Computed values

* C₆H₁₀Br₂HgN₂S₄ (space group P1̄, no. 2): rVV10 volume per atom 13.9 Å^3/atom; vs measured: volume 14.02 Å³/atom (293 K, diffraction)
* lutetium tantalate (LuTaO₄) (space group Cmc2₁, no. 36), +3% uniaxial strain along [001]: PBEsol volume per atom 13.2 Å^3/atom; vs measured: unstrained LuTaO4 (P2/c): volume 11.92 Å³/atom (diffraction)
* BaAl2TiO6 (space group R-3): PBEsol volume per atom 13.3 Å^3/atom
* Ta₈Nb₂Pd (space group C2/m, no. 12), -0.8% uniaxial strain along [010]: PBEsol volume per atom 17.2 Å^3/atom
* Zr3NbMg2C2 (space group P-6m2): r2SCAN volume per atom 18.3 Å^3/atom
* VPt₂S₂Se₄ (space group P3̄m1, no. 164), no spin: rev-vdW-DF2 volume per atom 19.9 Å^3/atom
* Ru₂B₃ (space group P6₃/mmc, no. 194), +1% biaxial strain in the (11-20) plane: OFR2 volume per atom 9.5 Å^3/atom; vs measured: unstrained Ru2B3 (P63/mmc): volume 9.36 Å³/atom (diffraction)
* Pb₃Fe₂O₄Cl₂ (space group I4/mmm, no. 139): r2SCAN volume per atom 16.8 Å^3/atom
* β-O (space group R-3m): r2SCAN+D3(BJ) (remark: doubtful) volume per atom 17.4 Å^3/atom
* CaK₂Se₂ (space group P3̄m1, no. 164), +1.6% biaxial strain in the (10-10) plane: r2SCAN volume per atom 32.1 Å^3/atom
* LaCoIrAsP (space group C222): optB86b-vdW volume per atom 17.7 Å^3/atom
* K₂CdSiTe₄ (space group I4̄2m, no. 121), +3% biaxial strain in the (110) plane: HSE06 volume per atom 35.4 Å^3/atom